{"formula": "tetragonal Hf2TaSi2", "sg": "P4/mbm", "xc": "PET-OMat-S (machine-learned potential)", "cell volume per atom [Å³ per atom]": 17}
{"formula": "trigonal Ga3AlP2Sb2", "sg": "P3m1", "xc": "DFT-PBEsol", "cell volume per atom [Å³ per atom]": 24}
{"formula": "monoclinic ScIn2Ga4AlAs8", "sg": "Pm", "xc": "DFT-PBEsol", "cell volume per atom [Å³ per atom]": 25}
{"formula": "Ti3ZnN", "sg": "R-3m", "xc": "DFT (r2SCAN)", "cell volume per atom [Å³ per atom]": 14}
{"formula": "tetragonal Sc6Pd2GaSn3", "sg": "I4mm", "xc": "DFT (r2SCAN)", "cell volume per atom [Å³ per atom]": 21}
{"formula": "triclinic Pt3Ag2Cu2", "sg": "P-1", "xc": "hybrid DFT (HSE06)", "cell volume per atom [Å³ per atom]": 15}
{"formula": "thortveitite-type scandium disilicate", "xc": "hybrid DFT (HSE06)", "cell volume per atom [Å³ per atom]": 12, "measured": "volume = 11.47 Å³/atom (diffraction)"}
{"formula": "PtZnAg7", "sg": "Imm2", "xc": "DFT-PBEsol", "cell volume per atom [Å³ per atom]": 16}
{"formula": "monoclinic NiNb2S6", "sg": "C2/m", "xc": "rVV10", "cell volume per atom [Å³ per atom]": 19}
{"formula": "orthorhombic InAl3SbAs3", "sg": "Pmm2", "xc": "DFT-PBEsol", "cell volume per atom [Å³ per atom]": 26}
{"formula": "tetragonal YCuP", "sg": "I4_1md", "xc": "r2SCAN+SOC", "cell volume per atom [Å³ per atom]": 18}
{"formula": "Al5P2AsSb2", "sg": "Imm2", "xc": "DFT-PBEsol", "cell volume per atom [Å³ per atom]": 24}